First-principles data

Formula; Space group; System; Theory; Remark; Result; experiment
wurtzite Si0.5Ge0.5; P6_3mc; (10-10) surface plane, 10.3 Å film, hydrogen-capped; PBE0@PBE; -; E_vac − E_CBM 3.0 eV; -
ZrHf2Lu; P-6m2; -; PBEsol; -; "a-axis lattice constant 3.220 Å; c-axis length 10.19 Å; volumetric mass density 11.31 g cm⁻³; avg. NN distance r_NN 3.126 Å; average nearest-neighbor distance around Lu (CN = 12) 3.214 Å"; -
TiPtSe4; C2/m; -; vdW-DF2; doubtful: it includes the strain energy of another functional's geometry; formation energy from the elements -0.5 eV per atom; -
corundum-type indium oxide; R-3c; (0001) surface plane, 9.8 Å film; rev-vdW-DF2; -; calculated smallest direct gap 1.307 eV; bulk In2O3 (cubic bixbyite, Ia-3): band gap 2.7 eV (single crystal, photoemission)
Zn2MgS3; -; (010) thin film, about 12 Å thick ({110} on the underlying cubic axes); r2SCAN; -; calculated band gap 3.3 eV; -
In3GaTe2Se2; P3m1; Sb substituting for Te (site 1 of 2), 1 in 8; PET-OMat-S+D3(BJ) (machine-learned potential); -; ΔE_sub 1.3 eV; -
HfS2; P63mc; -; PBE; -; calculated band gap 1.0 eV; HfS2 (P-3m1): band gap 1.96 eV (n-type)
ZrSnS4; P2/m; -; PBE+D3(BJ); without LO-TO splitting; top zone-centre optical mode 328 cm-1; -